We ran r2SCAN+rVV10 on D019 Ir$_3$W and found that its volume is 14.3 Å³/atom. As measured, it has a volume of 14.35 Å³/atom (diffraction). We ran r2SCAN+D3(BJ)-ATM+SOC on H4Rb4SSe2Te (space group Cm) and found that its enthalpy of formation is -0.81 eV per atom. We ran r2SCAN meta-GGA on CsCl-type calcium telluride (remark: without LO-TO splitting) and found that its highest optical phonon frequency at Γ is 78 cm-1. We ran GGA-PBEsol on Ag$_3$As$_{11}$ (space group No. 8) (+2% biaxial strain parallel to (001), zero out-of-plane strain) and found that its theoretical lowest direct bandgap is 0.575 eV. We ran DFT-LDA on Cs$_2$P$_2$SO$_5$ (space group No. 44) (+1% equibiaxial strain in (001)) and found that its volume is 21.6 Å³/atom. When In2CF2 (space group P-3m1) is calculated with r2SCAN meta-GGA (remark: without LO-TO splitting), the highest optical phonon frequency at Γ is 472 cm-1. When Ru$_3$Ni (space group No. 12) is calculated with r2SCAN meta-GGA (remark: without LO-TO splitting), the highest optical phonon frequency at Γ is 230 cm-1. When silver gallium telluride (space group No. 166) is calculated with r2SCAN+D4, the average DOS within approximately ±0.2 eV of the Fermi level is 0.491 states/eV per atom and the Fermi velocity averaged over the Fermi surface is 6.478 10⁵ m/s. When Cu$_2$Pt$_3$Ge (space group No. 65) (in the unit cell of Ni$_3$Cu$_2$Ge) is calculated with r2SCAN meta-GGA, the average DOS within approximately ±0.2 eV of the Fermi level is 0.238 states/eV per atom. We ran r2SCAN meta-GGA on V2W (space group C2/m) and found that its volume is 14.2 Å³/atom. When BaMgAg (space group P4/nmm) is calculated with GGA-PBEsol, the enthalpy of formation is -0.20 eV per atom. When AlGa$_2$InSb$_4$ (space group No. 12) is calculated with DFT-LDA, the average DOS within approximately ±0.2 eV of the Fermi level is 0.532 states/eV per atom.